Relaxed structures from a DFT study of Co on Ga's site in GaSb (F-43m)

They can include metastable forms and reference structures, such as a clean host or a free molecule. Learned potentials proposed many of the starting structures, and made any amorphous part.

A periodic cell (CoGa63Sb64, charge -2, net moment 2 μB), relaxed in r2SCAN+rVV10:
128
Lattice="-12.2093 0 12.2093 0 12.2093 12.2093 -12.2093 12.2093 0" pbc="T T T"
Sb -13.735 13.728 4.55
Sb -4.577 4.575 4.578
Sb -7.633 7.632 4.576
Sb -10.686 10.677 4.555
Ga -6.105 6.106 6.104
Ga -9.17 9.166 6.097
Ga -12.208 12.209 6.083
Ga -15.248 15.248 6.093
Sb -7.631 4.576 7.632
Sb -10.678 7.625 7.632
Sb -4.576 7.631 7.633
Sb -13.734 10.682 7.623
Sb -7.629 10.677 7.63
Sb -16.788 13.739 7.63
Sb -10.684 13.734 7.625
Sb -13.74 16.789 7.63
Ga -9.172 6.084 9.173
Ga -12.213 9.152 9.154
Ga -6.096 9.166 9.17
Ga -15.265 12.204 9.155
Ga -9.154 12.212 9.154
Ga -18.326 15.248 9.171
Ga -12.205 15.267 9.155
Ga -15.247 18.328 9.172
Sb -10.684 4.539 10.693
Sb -13.733 7.622 10.686
Sb -7.631 7.625 10.68
Sb -16.795 10.682 10.685
Sb -10.682 10.68 10.682
Sb -4.555 10.675 10.692
Sb -19.867 13.729 10.685
Sb -13.738 13.738 10.681
Sb -7.627 13.734 10.685
Sb -16.788 16.789 10.679
Sb -10.685 16.797 10.686
Sb -13.734 19.873 10.686
Co -12.238 0.138 12.182
Ga -12.209 6.077 12.21
Ga -15.265 9.152 12.207
Ga -9.154 9.151 12.214
Ga -18.336 12.209 12.213
Ga -12.21 12.21 12.21
Ga -6.085 12.209 12.209
Ga -15.264 15.266 12.215
Ga -9.155 15.267 12.206
Ga -18.308 18.319 12.219
Ga -12.209 18.344 12.211
Ga -21.397 15.215 12.272
Ga -15.202 21.421 12.276
Sb -13.591 23.009 13.618
Sb -13.725 4.538 13.735
Sb -16.787 7.625 13.74
Sb -10.684 7.62 13.735
Sb -19.863 10.677 13.733
Sb -13.737 10.68 13.737
Sb -7.624 10.681 13.735
Sb -22.927 13.622 13.699
Sb -16.793 13.734 13.735
Sb -10.681 13.738 13.738
Sb -4.551 13.725 13.739
Sb -19.839 16.786 13.727
Sb -13.733 16.797 13.734
Sb -7.63 16.789 13.74
Sb -16.773 19.852 13.726
Sb -10.682 19.872 13.736
Ga -15.247 6.084 15.247
Ga -18.322 9.166 15.25
Ga -24.356 15.214 15.231
Ga -6.093 15.249 15.249
Ga -9.171 18.327 15.248
Ga -12.27 21.407 15.22
Ga -15.206 24.349 15.21
Ga -12.206 9.151 15.265
Ga -21.364 12.241 15.265
Ga -15.266 12.211 15.266
Ga -9.154 12.205 15.266
Ga -18.319 15.266 15.266
Ga -12.214 15.267 15.265
Ga -21.362 18.305 15.267
Ga -15.265 18.322 15.267
Ga -18.304 21.361 15.267
Sb -13.739 7.624 16.787
Sb -16.789 10.678 16.79
Sb -10.684 10.682 16.796
Sb -19.829 13.734 16.799
Sb -13.734 13.733 16.793
Sb -7.629 13.74 16.789
Sb -22.901 16.786 16.789
Sb -16.786 16.788 16.785
Sb -10.678 16.789 16.789
Sb -19.841 19.841 16.788
Sb -13.727 19.843 16.784
Sb -16.779 22.902 16.781
Ga -15.249 9.166 18.323
Ga -18.311 12.216 18.318
Ga -12.21 12.209 18.336
Ga -9.17 15.249 18.326
Ga -21.363 15.266 18.31
Ga -15.264 15.266 18.318
Ga -24.41 18.319 18.322
Ga -18.314 18.313 18.315
Ga -12.216 18.315 18.312
Ga -21.362 21.361 18.326
Ga -15.267 21.36 18.306
Ga -18.314 24.412 18.315
Sb -16.793 13.736 19.834
Sb -19.843 16.788 19.842
Sb -13.73 16.789 19.838
Sb -16.788 19.842 19.841
Sb -19.848 22.902 19.85
Sb -13.728 10.675 19.864
Sb -10.678 13.725 19.868
Sb -22.903 19.853 19.856
Ga -15.265 12.232 21.364
Ga -12.255 15.233 21.384
Ga -18.311 15.266 21.364
Ga -21.362 18.323 21.364
Ga -15.266 18.307 21.363
Ga -24.353 21.422 21.428
Ga -18.324 21.36 21.363
Ga -21.418 24.351 21.424
Sb -13.731 13.68 22.898
Sb -16.79 16.789 22.898
Sb -19.845 19.843 22.903
Sb -23.01 23.01 23.036
Ga -15.245 15.233 24.374
Ga -18.317 18.315 24.412
Ga -21.409 21.408 24.359

A periodic cell (CoGa26Sb27, charge +1, net moment 1 μB), relaxed in HSE06:
54
Lattice="9.157 0 -9.157 0 9.157 -9.157 9.157 9.157 0" pbc="T T T"
Ga 12.181 12.174 -18.302
Sb 10.632 10.59 -16.837
Sb 13.719 13.714 -16.8
Sb 16.762 16.803 -16.795
Ga 9.15 6.13 -15.265
Ga 12.194 9.187 -15.278
Ga 9.175 12.174 -15.291
Sb 10.681 7.636 -13.739
Sb 7.631 10.683 -13.739
Sb 13.725 10.682 -13.747
Sb 10.668 13.715 -13.746
Sb 16.78 13.714 -13.741
Sb 13.726 16.752 -13.743
Ga 12.198 6.103 -12.215
Ga 9.146 9.152 -12.211
Ga 15.246 9.177 -12.223
Ga 12.192 12.205 -12.213
Ga 15.263 15.248 -12.204
Sb 10.682 4.549 -10.686
Sb 7.631 7.612 -10.683
Sb 13.722 7.629 -10.695
Sb 16.802 10.598 -10.673
Sb 4.576 10.683 -10.684
Sb 10.667 10.681 -10.685
Sb 7.622 13.749 -10.69
Sb 13.726 13.713 -10.688
Sb 10.673 16.804 -10.712
Ga 3.044 6.135 -9.151
Ga 9.151 6.077 -9.165
Ga 15.248 6.121 -9.161
Ga 6.103 9.151 -9.169
Ga 12.193 9.15 -9.167
Ga 9.144 12.22 -9.166
Ga 15.273 12.182 -9.153
Co 9.141 18.242 -9.168
Sb 7.63 4.551 -7.631
Sb 4.579 7.637 -7.628
Sb 10.67 7.612 -7.645
Sb 7.625 10.677 -7.643
Sb 13.715 10.676 -7.642
Sb 10.668 13.746 -7.643
Ga 6.085 0.022 -6.093
Ga 6.1 6.1 -6.115
Ga 12.194 6.09 -6.119
Ga 9.149 9.149 -6.12
Ga 6.101 12.208 -6.122
Ga 12.198 12.228 -6.114
Sb 4.57 4.576 -4.584
Sb 7.614 7.632 -4.592
Sb 10.671 10.679 -4.598
Ga 3.061 0.024 -3.072
Ga 6.104 3.065 -3.056
Ga 9.15 6.121 -3.07
Ga 9.152 12.183 -3.04

A periodic cell (CoGa26Sb27, charge -1, net moment 3 μB), relaxed in HSE06:
54
Lattice="9.157 0 -9.157 0 9.157 -9.157 9.157 9.157 0" pbc="T T T"
Ga 12.183 12.184 -18.291
Ga 15.264 15.272 -18.28
Sb 10.622 10.631 -16.849
Sb 13.722 13.723 -16.797
Sb 16.803 16.812 -16.803
Ga 12.188 9.203 -15.284
Ga 9.183 12.184 -15.288
Ga 15.255 12.215 -15.255
Ga 12.211 15.25 -15.259
Ga 18.283 15.273 -15.262
Ga 15.269 18.304 -15.267
Sb 10.685 7.638 -13.749
Sb 7.63 10.694 -13.741
Sb 13.734 10.68 -13.736
Sb 10.673 13.725 -13.748
Sb 16.794 13.726 -13.724
Sb 13.734 16.79 -13.736
Ga 12.209 6.122 -12.205
Ga 9.157 9.155 -12.217
Ga 15.282 9.205 -12.187
Ga 6.115 12.221 -12.2
Ga 12.215 12.215 -12.216
Ga 18.292 12.189 -12.184
Ga 9.194 15.273 -12.204
Ga 15.26 15.253 -12.211
Ga 12.204 18.304 -12.2
Sb 10.691 4.575 -10.69
Sb 7.633 7.628 -10.683
Sb 13.749 7.639 -10.682
Sb 4.575 10.693 -10.684
Sb 10.683 10.689 -10.684
Sb 13.747 13.725 -10.676
Sb 7.634 13.76 -10.679
Sb 10.671 16.812 -10.663
Sb 16.841 10.643 -10.626
Ga 9.158 6.087 -9.156
Ga 6.1 9.155 -9.157
Ga 12.214 9.156 -9.154
Ga 9.158 12.22 -9.155
Ga 15.285 12.19 -9.174
Ga 12.21 15.272 -9.184
Co 9.15 18.251 -9.163
Sb 7.625 4.575 -7.621
Sb 4.567 7.639 -7.627
Sb 10.681 7.628 -7.63
Sb 7.63 10.689 -7.629
Sb 13.739 10.693 -7.627
Sb 10.681 13.759 -7.63
Ga 3.047 3.065 -6.108
Ga 6.11 6.121 -6.102
Ga 9.159 9.157 -6.095
Sb 4.58 4.59 -4.576
Sb 7.632 7.639 -4.561
Sb 10.686 10.694 -4.572

A periodic cell (CoGa26Sb27, charge -2, net moment 2 μB), relaxed in HSE06:
54
Lattice="9.157 0 -9.157 0 9.157 -9.157 9.157 9.157 0" pbc="T T T"
Ga 12.192 12.179 -18.263
Ga 15.3 15.298 -18.245
Sb 16.874 16.892 -16.885
Sb 10.661 10.627 -16.809
Sb 13.735 13.737 -16.8
Ga 12.201 9.18 -15.269
Ga 9.207 12.179 -15.277
Ga 12.216 15.243 -15.253
Ga 18.242 15.301 -15.306
Ga 15.293 18.258 -15.297
Ga 15.248 12.216 -15.248
Sb 10.675 7.619 -13.754
Sb 7.623 10.687 -13.755
Sb 13.734 10.662 -13.736
Sb 10.67 13.736 -13.734
Sb 16.8 13.735 -13.736
Sb 13.735 16.791 -13.735
Ga 12.199 6.109 -12.198
Ga 9.157 9.156 -12.223
Ga 15.274 9.192 -12.195
Ga 6.118 12.208 -12.195
Ga 12.222 12.215 -12.223
Ga 18.257 12.169 -12.184
Ga 15.255 15.244 -12.216
Ga 9.228 15.298 -12.169
Ga 12.175 18.258 -12.176
Sb 10.685 4.547 -10.689
Sb 7.632 7.622 -10.682
Sb 13.753 7.622 -10.679
Sb 4.559 10.686 -10.689
Sb 10.685 10.689 -10.686
Sb 13.735 13.736 -10.67
Sb 7.63 13.769 -10.684
Sb 16.831 10.601 -10.638
Sb 10.59 16.891 -10.594
Ga 9.158 6.071 -9.156
Ga 6.092 9.155 -9.157
Ga 12.223 9.154 -9.156
Ga 9.156 12.228 -9.157
Ga 15.286 12.17 -9.212
Ga 12.167 15.3 -9.225
Co 9.177 0.089 -9.139
Sb 7.624 4.547 -7.627
Sb 4.561 7.62 -7.637
Sb 10.681 7.622 -7.631
Sb 7.628 10.688 -7.626
Sb 13.752 10.69 -7.626
Sb 10.682 13.768 -7.63
Ga 6.116 6.109 -6.112
Ga 9.158 9.154 -6.088
Ga 12.198 12.211 -6.114
Sb 4.579 4.58 -4.577
Sb 7.635 7.623 -4.557
Sb 10.687 10.69 -4.559

A periodic cell (CoGa26Sb27, charge +2), relaxed in HSE06:
54
Lattice="9.157 0 -9.157 0 9.157 -9.157 9.157 9.157 0" pbc="T T T"
Sb 10.464 10.513 -16.947
Sb 13.714 13.696 -16.813
Sb 16.8 16.885 -16.755
Ga 12.149 9.186 -15.3
Ga 9.176 6.124 -15.243
Sb 10.679 13.694 -13.759
Sb 10.682 7.64 -13.719
Sb 7.618 10.677 -13.697
Sb 13.722 10.689 -13.747
Sb 16.767 13.697 -13.734
Sb 13.724 16.711 -13.745
Ga 6.11 6.086 -12.194
Ga 9.147 9.149 -12.189
Ga 15.295 9.186 -12.193
Ga 12.191 12.199 -12.204
Sb 10.681 4.582 -10.694
Sb 7.621 7.615 -10.677
Sb 13.744 7.643 -10.695
Sb 4.582 10.668 -10.683
Sb 10.675 10.671 -10.679
Sb 7.64 13.742 -10.68
Sb 13.731 13.701 -10.684
Sb 10.653 16.88 -10.736
Sb 16.965 10.538 -10.557
Ga 3.025 6.144 -9.151
Ga 9.15 6.101 -9.162
Ga 15.275 6.14 -9.172
Ga 6.102 9.149 -9.158
Ga 12.2 9.146 -9.167
Ga 9.15 12.203 -9.164
Co 9.134 18.107 -9.181
Ga 6.141 3.02 -9.132
Sb 7.619 4.583 -7.63
Sb 4.556 7.646 -7.633
Sb 10.679 7.616 -7.648
Sb 7.625 10.673 -7.647
Sb 13.715 10.67 -7.644
Sb 10.658 13.741 -7.649
Ga 9.104 3.025 -6.125
Ga 3.055 3.092 -6.128
Ga 6.073 6.123 -6.105
Ga 12.187 6.077 -6.136
Ga 9.155 9.151 -6.136
Ga 6.099 12.2 -6.131
Ga 6.05 0.059 -6.048
Sb 4.573 4.576 -4.583
Sb 7.619 7.643 -4.609
Sb 10.681 10.682 -4.631
Ga 3.092 0.06 -3.122
Ga 0.041 3.038 -3.051
Ga 3.07 6.12 -3.06
Ga 9.127 6.121 -3.085
Ga 6.091 3.088 -3.037
Ga 2.99 3.005 -0.034

A periodic cell (CoGa26Sb27, charge -4), relaxed in HSE06:
54
Lattice="9.157 0 -9.157 0 9.157 -9.157 9.157 9.157 0" pbc="T T T"
Ga 12.138 12.125 -18.23
Ga 15.324 15.327 -18.185
Sb 10.491 10.499 -16.979
Sb 16.92 16.996 -16.923
Sb 13.713 13.711 -16.816
Ga 12.131 9.253 -15.341
Ga 9.238 12.122 -15.33
Ga 12.209 15.21 -15.26
Ga 18.188 15.327 -15.329
Ga 15.287 18.226 -15.288
Ga 15.226 12.22 -15.226
Sb 10.672 7.63 -13.785
Sb 7.609 10.695 -13.756
Sb 10.653 13.711 -13.757
Sb 13.733 10.634 -13.738
Sb 16.815 13.717 -13.715
Sb 13.738 16.751 -13.734
Ga 12.195 6.143 -12.193
Ga 9.161 9.16 -12.237
Ga 6.134 12.238 -12.177
Ga 12.244 12.22 -12.246
Ga 15.267 15.216 -12.209
Ga 12.188 18.224 -12.18
Ga 15.337 9.255 -12.13
Ga 18.229 12.122 -12.143
Ga 9.285 15.326 -12.142
Sb 10.691 4.544 -10.695
Sb 7.632 7.629 -10.682
Sb 13.783 7.631 -10.672
Sb 4.558 10.697 -10.698
Sb 10.69 10.699 -10.69
Sb 13.757 13.719 -10.661
Sb 7.641 13.819 -10.67
Sb 16.972 10.505 -10.494
Sb 10.55 16.994 -10.549
Ga 12.149 15.326 -9.283
Ga 9.158 6.063 -9.155
Ga 6.08 9.161 -9.15
Ga 12.238 9.159 -9.158
Ga 15.326 12.129 -9.24
Ga 9.16 12.251 -9.154
Co 9.154 18.271 -9.161
Sb 7.619 4.546 -7.62
Sb 4.533 7.63 -7.639
Sb 10.685 7.627 -7.628
Sb 7.628 10.699 -7.621
Sb 13.756 10.698 -7.611
Sb 10.678 13.82 -7.638
Ga 6.122 6.143 -6.112
Ga 9.158 9.159 -6.072
Ga 12.184 12.237 -6.128
Sb 4.579 4.602 -4.575
Sb 10.706 10.695 -4.552
Sb 7.643 7.632 -4.524

A periodic cell (CoGa26Sb27, charge -4, net moment 2 μB), relaxed in HSE06 with forces of up to 0.13 eV/Å left:
54
Lattice="9.157 0 -9.157 0 9.157 -9.157 9.157 9.157 0" pbc="T T T"
Ga 12.193 12.194 -18.253
Ga 15.317 15.307 -18.25
Sb 16.896 16.902 -16.876
Sb 10.672 10.627 -16.799
Sb 13.743 13.763 -16.79
Ga 12.203 9.172 -15.263
Ga 9.214 12.188 -15.278
Ga 15.233 12.21 -15.258
Ga 18.251 15.294 -15.311
Ga 15.301 18.265 -15.303
Sb 10.701 7.609 -13.747
Sb 7.646 10.688 -13.745
Sb 13.734 10.671 -13.731
Sb 10.677 13.757 -13.728
Sb 16.792 13.758 -13.747
Sb 13.735 16.824 -13.731
Ga 9.169 9.143 -12.228
Ga 15.254 9.161 -12.219
Ga 6.128 12.205 -12.19
Ga 12.204 12.205 -12.231
Ga 18.237 12.177 -12.207
Ga 9.221 15.307 -12.155
Ga 15.246 15.264 -12.218
Ga 12.169 18.273 -12.167
Sb 10.68 4.54 -10.681
Sb 13.77 7.6 -10.691
Sb 7.635 7.654 -10.671
Sb 16.79 10.619 -10.682
Sb 4.569 10.697 -10.667
Sb 10.704 10.688 -10.678
Sb 7.653 13.765 -10.663
Sb 13.716 13.754 -10.675
Sb 10.595 16.903 -10.576
Co 9.153 0.154 -9.161
Ga 9.147 6.076 -9.168
Ga 12.228 9.125 -9.183
Ga 9.158 12.2 -9.154
Ga 15.264 12.173 -9.236
Ga 12.156 15.296 -9.213
Ga 6.082 9.151 -9.139
Sb 7.633 4.538 -7.638
Sb 4.564 7.611 -7.611
Sb 10.682 7.642 -7.633
Sb 7.632 10.696 -7.607
Sb 13.763 10.676 -7.641
Sb 10.694 13.757 -7.618
Ga 6.114 6.066 -6.114
Ga 12.206 6.117 -6.104
Ga 9.136 9.134 -6.09
Ga 12.197 12.168 -6.123
Sb 4.589 4.552 -4.574
Sb 10.678 10.684 -4.553
Sb 7.628 7.605 -4.549
Ga 3.045 6.063 -3.048

A periodic cell (CoGa26Sb27, charge -3, net moment 1 μB), relaxed in HSE06 with forces of up to 0.10 eV/Å left:
54
Lattice="9.157 0 -9.157 0 9.157 -9.157 9.157 9.157 0" pbc="T T T"
Ga 12.16 12.152 -18.234
Ga 15.319 15.304 -18.205
Sb 10.577 10.551 -16.884
Sb 16.917 16.94 -16.913
Sb 13.722 13.722 -16.798
Ga 12.166 9.211 -15.298
Ga 9.226 12.152 -15.302
Ga 18.213 15.304 -15.317
Ga 15.304 18.247 -15.303
Ga 15.233 12.21 -15.233
Ga 12.219 15.231 -15.244
Sb 10.671 7.614 -13.769
Sb 7.622 10.689 -13.755
Sb 13.731 10.646 -13.733
Sb 10.665 13.722 -13.741
Sb 16.796 13.728 -13.725
Sb 13.729 16.8 -13.731
Ga 12.196 6.122 -12.189
Ga 9.157 9.149 -12.228
Ga 15.301 9.214 -12.163
Ga 6.121 12.211 -12.184
Ga 12.231 12.21 -12.231
Ga 18.236 12.158 -12.163
Ga 15.246 15.236 -12.218
Ga 12.158 18.248 -12.154
Ga 9.261 15.303 -12.141
Sb 10.686 4.542 -10.685
Sb 7.624 7.62 -10.68
Sb 13.774 7.616 -10.667
Sb 4.551 10.691 -10.683
Sb 10.688 10.684 -10.685
Sb 13.739 13.729 -10.666
Sb 7.631 13.781 -10.674
Sb 16.882 10.563 -10.58
Sb 10.549 16.941 -10.54
Co 9.147 0.077 -9.154
Ga 9.155 6.068 -9.152
Ga 12.231 9.147 -9.154
Ga 9.156 12.229 -9.15
Ga 15.299 12.158 -9.224
Ga 12.149 15.304 -9.248
Ga 6.078 9.15 -9.148
Sb 7.622 4.545 -7.621
Sb 4.542 7.614 -7.634
Sb 10.681 7.62 -7.621
Sb 7.623 10.684 -7.617
Sb 13.755 10.691 -7.622
Sb 10.682 13.777 -7.625
Ga 6.117 6.12 -6.106
Ga 9.153 9.149 -6.071
Ga 12.193 12.21 -6.112
Sb 4.577 4.584 -4.568
Sb 7.641 7.614 -4.53
Sb 10.686 10.693 -4.547

A periodic cell (CoGa26Sb27, charge +2, net moment 2 μB), relaxed in HSE06:
54
Lattice="9.157 0 -9.157 0 9.157 -9.157 9.157 9.157 0" pbc="T T T"
Ga 12.189 12.188 -18.297
Sb 10.651 10.599 -16.82
Sb 13.729 13.71 -16.794
Sb 16.776 16.812 -16.785
Ga 9.158 6.144 -15.257
Ga 12.205 9.202 -15.265
Ga 9.179 12.186 -15.282
Sb 10.689 7.634 -13.728
Sb 7.629 10.686 -13.729
Sb 13.732 10.684 -13.735
Sb 10.673 13.712 -13.74
Sb 16.796 13.711 -13.729
Sb 13.736 16.761 -13.734
Ga 6.113 6.101 -12.199
Ga 12.205 6.12 -12.203
Ga 9.151 9.173 -12.207
Ga 15.255 9.19 -12.217
Ga 12.198 12.223 -12.2
Sb 10.687 4.554 -10.676
Sb 7.635 7.614 -10.679
Sb 13.733 7.628 -10.684
Sb 16.805 10.605 -10.671
Sb 4.584 10.685 -10.684
Sb 10.675 10.676 -10.675
Sb 13.739 13.71 -10.674
Sb 7.633 13.755 -10.679
Sb 10.683 16.813 -10.7
Ga 9.158 6.101 -9.157
Ga 6.107 9.172 -9.164
Ga 12.207 9.169 -9.153
Ga 9.155 12.239 -9.159
Co 9.151 18.268 -9.16
Ga 6.127 3.034 -9.141
Ga 3.05 6.146 -9.148
Ga 15.261 6.138 -9.147
Sb 7.641 4.554 -7.624
Sb 4.584 7.635 -7.623
Sb 10.682 7.612 -7.632
Sb 7.637 10.676 -7.638
Sb 13.725 10.677 -7.623
Sb 10.675 13.752 -7.635
Ga 6.096 0.021 -6.085
Ga 3.049 3.088 -6.108
Ga 6.111 6.118 -6.111
Ga 12.207 6.101 -6.108
Ga 9.161 9.169 -6.109
Ga 6.114 12.222 -6.112
Sb 4.579 4.583 -4.578
Sb 7.627 7.628 -4.582
Sb 10.689 10.679 -4.591
Ga 3.069 0.023 -3.063
Ga 9.165 6.136 -3.056
Ga 0.009 3.034 -3.032
Ga 6.111 3.087 -3.045

A periodic cell (CoGa26Sb27), relaxed in HSE06 with forces of up to 0.11 eV/Å left:
54
Lattice="9.157 0 -9.157 0 9.157 -9.157 9.157 9.157 0" pbc="T T T"
Ga 12.193 12.16 -18.275
Sb 16.922 16.936 -16.927
Sb 10.67 10.485 -16.789
Sb 13.744 13.751 -16.799
Ga 9.15 6.17 -15.294
Ga 9.199 12.164 -15.271
Ga 15.268 12.23 -15.266
Ga 12.212 15.258 -15.26
Sb 10.695 7.622 -13.716
Sb 7.643 10.688 -13.719
Sb 13.734 10.718 -13.736
Sb 16.8 13.747 -13.74
Sb 10.675 13.752 -13.724
Sb 13.736 16.794 -13.734
Ga 9.164 9.147 -12.197
Ga 12.205 12.229 -12.201
Ga 15.261 15.258 -12.208
Sb 10.672 4.519 -10.669
Sb 7.64 7.613 -10.675
Sb 13.713 7.619 -10.696
Sb 16.8 10.459 -10.68
Sb 4.594 10.685 -10.668
Sb 10.678 10.695 -10.68
Sb 13.732 13.746 -10.668
Sb 7.633 13.763 -10.684
Sb 10.541 16.935 -10.552
Co 9.161 0.143 -9.155
Ga 9.158 6.068 -9.155
Ga 3.015 6.171 -9.156
Ga 6.119 9.146 -9.15
Ga 12.196 9.146 -9.165
Ga 9.154 12.228 -9.158
Ga 15.286 12.151 -9.181
Ga 15.297 6.169 -9.15
Sb 7.645 4.518 -7.64
Sb 4.598 7.623 -7.619
Sb 10.675 7.615 -7.637
Sb 7.632 10.695 -7.633
Sb 13.716 10.682 -7.641
Sb 10.678 13.758 -7.632
Ga 6.135 0.042 -6.131
Ga 3.046 3.076 -6.111
Ga 6.12 6.068 -6.121
Ga 9.148 9.146 -6.116
Ga 3.107 9.144 -6.049
Sb 4.579 4.574 -4.577
Sb 7.616 7.619 -4.598
Sb 10.673 10.684 -4.597
Ga 6.043 9.139 -3.112
Ga 3.024 0.043 -3.022
Ga 6.113 3.073 -3.043
Ga 3.035 6.068 -3.036
Ga 9.169 6.168 -3.023
Ga 9.128 12.156 -3.032

A periodic cell (CoGa26Sb27, net moment 2 μB), relaxed in HSE06 with forces of up to 0.12 eV/Å left:
54
Lattice="9.157 0 -9.157 0 9.157 -9.157 9.157 9.157 0" pbc="T T T"
Ga 12.188 12.191 -18.274
Ga 15.264 15.288 -18.286
Sb 10.638 10.622 -16.832
Sb 13.721 13.73 -16.794
Sb 16.806 16.797 -16.802
Ga 9.131 6.131 -15.259
Ga 12.199 9.197 -15.272
Ga 9.199 12.192 -15.282
Ga 15.257 12.227 -15.257
Sb 10.691 7.629 -13.739
Sb 7.65 10.687 -13.73
Sb 13.732 10.688 -13.738
Sb 10.678 13.73 -13.748
Sb 16.794 13.73 -13.722
Sb 13.736 16.817 -13.734
Ga 6.099 6.116 -12.212
Ga 9.165 9.149 -12.203
Ga 15.267 9.199 -12.202
Ga 6.123 12.22 -12.191
Ga 12.215 12.226 -12.211
Ga 18.276 12.195 -12.188
Ga 9.187 15.287 -12.208
Sb 10.697 4.554 -10.697
Sb 7.641 7.612 -10.673
Sb 13.742 7.631 -10.689
Sb 4.584 10.687 -10.665
Sb 10.684 10.693 -10.684
Sb 13.749 13.73 -10.674
Sb 7.638 13.765 -10.676
Sb 10.668 16.797 -10.664
Sb 16.826 10.628 -10.644
Ga 3.052 6.131 -9.178
Ga 9.157 6.063 -9.156
Ga 12.204 9.148 -9.164
Ga 9.157 12.228 -9.156
Ga 15.283 12.193 -9.191
Co 9.151 18.269 -9.162
Ga 6.11 9.148 -9.149
Sb 7.617 4.553 -7.615
Sb 4.575 7.629 -7.621
Sb 10.674 7.613 -7.64
Sb 7.629 10.693 -7.629
Sb 13.732 10.683 -7.648
Sb 10.677 13.761 -7.635
Ga 6.125 0.031 -6.119
Ga 6.106 6.105 -6.099
Ga 12.216 6.117 -6.099
Ga 9.149 9.148 -6.109
Ga 12.193 12.216 -6.118
Sb 4.578 4.556 -4.578
Sb 7.624 7.632 -4.57
Sb 10.664 10.684 -4.58
Ga 3.055 6.105 -3.052
Ga 3.036 0.032 -3.032

A periodic cell (CoGa26Sb27, charge +1, net moment 1 μB), relaxed in DD-RSH-CAM:
54
Lattice="9.157 0 -9.157 0 9.157 -9.157 9.157 9.157 0" pbc="T T T"
Sb 10.658 10.628 -16.812
Sb 13.717 13.71 -16.805
Sb 16.738 16.771 -16.765
Ga 9.147 6.123 -15.258
Ga 12.195 9.184 -15.277
Ga 9.169 12.177 -15.288
Sb 10.663 13.712 -13.75
Sb 10.681 7.635 -13.739
Sb 7.628 10.681 -13.739
Sb 13.722 10.678 -13.747
Sb 16.784 13.712 -13.738
Sb 13.726 16.755 -13.743
Ga 12.199 6.107 -12.215
Ga 9.146 9.153 -12.214
Ga 15.245 9.176 -12.223
Ga 12.191 12.207 -12.212
Ga 15.263 15.248 -12.203
Sb 10.684 4.556 -10.689
Sb 7.631 7.613 -10.683
Sb 13.722 7.63 -10.693
Sb 16.773 10.643 -10.699
Sb 4.577 10.681 -10.687
Sb 10.667 10.678 -10.685
Sb 7.623 13.748 -10.688
Sb 13.729 13.711 -10.684
Sb 10.705 16.77 -10.736
Ga 3.051 6.126 -9.156
Ga 9.151 6.078 -9.165
Ga 15.244 6.115 -9.158
Ga 6.101 9.153 -9.169
Ga 12.195 9.152 -9.165
Ga 3.028 12.178 -9.151
Ga 9.146 12.221 -9.166
Ga 15.269 12.187 -9.153
Co 9.14 18.25 -9.171
Sb 7.627 4.556 -7.63
Sb 4.578 7.636 -7.631
Sb 10.669 7.612 -7.645
Sb 7.626 10.677 -7.644
Sb 13.716 10.675 -7.639
Sb 10.668 13.748 -7.643
Ga 6.083 0.01 -6.091
Ga 6.1 6.105 -6.115
Ga 12.194 6.089 -6.12
Ga 9.15 9.152 -6.119
Ga 6.101 12.208 -6.121
Ga 12.197 12.227 -6.115
Sb 4.571 4.578 -4.585
Sb 7.617 7.633 -4.591
Sb 10.672 10.678 -4.596
Ga 3.063 0.013 -3.073
Ga 6.104 3.066 -3.056
Ga 9.152 6.115 -3.073
Ga 9.152 12.188 -3.043

A periodic cell (CoGa26Sb27, charge -1, net moment 3 μB), relaxed in DD-RSH-CAM:
54
Lattice="9.157 0 -9.157 0 9.157 -9.157 9.157 9.157 0" pbc="T T T"
Ga 12.194 12.193 -18.298
Ga 15.255 15.262 -18.279
Sb 10.654 10.666 -16.819
Sb 13.72 13.722 -16.791
Sb 16.768 16.783 -16.767
Ga 12.198 9.197 -15.274
Ga 9.176 12.193 -15.277
Ga 15.258 12.214 -15.257
Ga 12.211 15.253 -15.26
Ga 18.282 15.263 -15.253
Ga 15.257 18.303 -15.256
Sb 10.685 7.636 -13.748
Sb 7.626 10.693 -13.738
Sb 13.734 10.687 -13.736
Sb 10.679 13.724 -13.75
Sb 16.789 13.725 -13.722
Sb 13.734 16.785 -13.736
Ga 12.211 6.121 -12.207
Ga 9.157 9.156 -12.217
Ga 15.272 9.199 -12.196
Ga 6.115 12.222 -12.199
Ga 12.212 12.215 -12.213
Ga 18.298 12.198 -12.195
Ga 9.194 15.263 -12.213
Ga 15.26 15.255 -12.21
Ga 12.215 18.304 -12.211
Sb 10.692 4.578 -10.692
Sb 7.634 7.628 -10.682
Sb 13.748 7.637 -10.681
Sb 4.579 10.693 -10.687
Sb 10.682 10.688 -10.683
Sb 16.81 10.679 -10.657
Sb 13.748 13.724 -10.682
Sb 7.634 13.76 -10.679
Sb 10.707 16.783 -10.698
Ga 9.158 6.088 -9.156
Ga 6.1 9.155 -9.157
Ga 12.215 9.156 -9.153
Ga 9.158 12.221 -9.155
Ga 15.274 12.198 -9.169
Ga 12.22 15.261 -9.184
Co 9.15 18.252 -9.163
Sb 7.623 4.579 -7.62
Sb 4.569 7.636 -7.628
Sb 10.68 7.629 -7.63
Sb 7.631 10.688 -7.63
Sb 13.735 10.693 -7.624
Sb 10.681 13.76 -7.63
Ga 3.046 3.066 -6.109
Ga 6.108 6.121 -6.1
Ga 9.159 9.157 -6.095
Sb 4.58 4.589 -4.576
Sb 7.632 7.637 -4.562
Sb 10.689 10.694 -4.575
